First-principles data

C1 Pb1 V3 [Pm-3m]
functional: DFT (PBE)
maximum site-projected spin moment: 0.000 Bohr magnetons

Ag1 Cr2 Cu1 S8 Ti2 [Imm2], +3% uniaxial strain along [100]
functional: HSE06 hybrid DFT
maximum site-projected spin moment: 3.033 Bohr magnetons

Ag3 Eu2 Si5 [Ibam]
functional: PBE+U
maximum site-projected spin moment: 6.720 Bohr magnetons

LiGdSe2 [R-3m]
functional: DFT (PBE)
maximum site-projected spin moment: 6.925 Bohr magnetons

C5 Cr3 Ga9 [Amm2]
functional: DFT (PBE)
maximum site-projected spin moment: 1.740 Bohr magnetons

Mn2 S3 Zn1 [Immm], +4.5% uniaxial strain along [001]
functional: HSEsol
remark: not the ground state
maximum site-projected spin moment: 4.357 Bohr magnetons

Ca1 Co3 Ir4 O12 [Im-3]
functional: PBE+U
maximum site-projected spin moment: 2.510 Bohr magnetons

spinel CoRh2O4
functional: r2SCAN meta-GGA
maximum site-projected spin moment: 2.580 Bohr magnetons
experimental value: ordered moment 3.11 μB (for Co, at 4 K, by neutron diffraction, on a powder)

Bi2FeAlO6 [C2/m], at 8 GPa
functional: DFT (PBEsol)
remark: doubtful
maximum site-projected spin moment: 2.105 Bohr magnetons

shandite Co3Sn2S2, +0.5% biaxial strain in the (0001) plane
functional: DFT (PBEsol)
maximum site-projected spin moment: 0.349 Bohr magnetons
experimental value: unstrained Co3Sn2S2 (rhombohedral shandite, R-3m): ordered moment 0.33 μB (single crystal, for Co, 10 K, SQUID hysteresis loop)

alpha′-NaV2O5
functional: PBE+U
maximum site-projected spin moment: 0.639 Bohr magnetons

Ni1 O1 [R-3m], -1.5% biaxial strain in the (0001) plane
functional: DFT (PBE)
maximum site-projected spin moment: 1.333 Bohr magnetons
total energy per atom referenced to zero strain: 3.310 meV atom⁻¹
average in-plane stress (tensile positive): -3.613 GPa
experimental value: unstrained Ni1 O1 (NaCl type, rhombohedrally distorted, R-3m): ordered moment 1.8 μB (for Ni)

Fe1 Ir1 P1 [Amm2]
functional: DFT (PBE)
maximum site-projected spin moment: 2.353 Bohr magnetons

AgCrSeTe [R3m], +3% biaxial strain in the (0001) plane, other dimensions held
functional: DFT (PBE)
maximum site-projected spin moment: 2.831 Bohr magnetons

Fe1 O6 Ru1 Sb2 [R3]
functional: r2SCAN meta-GGA
maximum site-projected spin moment: 3.966 Bohr magnetons

LiMn4O8 [R-3m]
functional: MS2
maximum site-projected spin moment: 2.573 Bohr magnetons

Cl6 Gd3 N1 [P-1]
functional: PBE+U
maximum site-projected spin moment: 6.860 Bohr magnetons

Ni2 Re1 Si1 [Fm-3m], on the lattice of MnNi2Si
functional: DFT (PBEsol)
remark: doubtful
maximum site-projected spin moment: 0.000 Bohr magnetons

CuCr4VS8 [F-43m], -3% biaxial strain in the (001) plane
functional: DFT (PBE)
remark: not the ground state
maximum site-projected spin moment: 2.804 Bohr magnetons
total energy per atom referenced to zero strain: 13.98 meV atom⁻¹
average in-plane stress (tensile positive): -4.209 GPa

Ir1 Li2 O3 [C2/m]
functional: DFT (PBEsol)
maximum site-projected spin moment: 0.541 Bohr magnetons
experimental value: Ir1 Li2 O3 (Fddd): ordered moment 0.47 μB (for Ir, for a moment that rotates on an ellipse, at 5.6 K, by neutron diffraction, on a powder)

Ge1 Ni2 [P63/mmc], on the lattice of Pt2Ge
functional: DFT (PBE)
maximum site-projected spin moment: 0.000 Bohr magnetons

Mg3FeSi2O8 [Pmc21], +1% biaxial strain in the (001) plane
functional: DFT (PBEsol)
maximum site-projected spin moment: 3.573 Bohr magnetons
total energy per atom referenced to zero strain: 1.613 meV atom⁻¹
average in-plane stress (tensile positive): 2.698 GPa

Hf2 Nb1 O8 Ti1 [P-42m]
functional: r2SCAN meta-GGA
maximum site-projected spin moment: 0.846 Bohr magnetons

As1 Mn2 P1 S6, 2D sheet, +3% biaxial strain in its plane
functional: r2SCAN meta-GGA
maximum site-projected spin moment: 4.073 Bohr magnetons
average in-plane stress (tensile positive): 2.342 N/m

F6 In1 Rb2 V1 [P-1]
functional: PBE+U
maximum site-projected spin moment: 1.900 Bohr magnetons

Mn1 O1 S1 Zn1 [P3m1]
functional: HSE03
maximum site-projected spin moment: 4.561 Bohr magnetons

Cl6 Cs2 Re1 [Fm-3m]
functional: HSE06 hybrid DFT
maximum site-projected spin moment: 2.626 Bohr magnetons

Ca1 Mn1 Pb1 [Imm2]
functional: DFT (PBE)
maximum site-projected spin moment: 3.810 Bohr magnetons

Mn2 O4 Te1 [P21/c]
functional: PBE+U
maximum site-projected spin moment: 4.610 Bohr magnetons

Cr1 F3 [R-3c], +3.6% biaxial strain in the (0001) plane
functional: PBEsol+U
maximum site-projected spin moment: 2.859 Bohr magnetons
experimental value: unstrained Cr1 F3 (rhombohedral VF3 type, R-3c): ordered moment 3 μB (for Cr, neutron diffraction)

Nd2 Ni1 O4 [Fmmm], at 5 GPa
functional: HSE06 hybrid DFT
maximum site-projected spin moment: 2.870 Bohr magnetons
experimental value: Nd2 Ni1 O4 (P42/ncm): ordered moment 3.2 μB (for Nd, at 1.5 K, by neutron diffraction, on a polycrystal)

Mn1 Se1 [P63/mmc]
functional: HSEsol
remark: not the ground state
maximum site-projected spin moment: 4.415 Bohr magnetons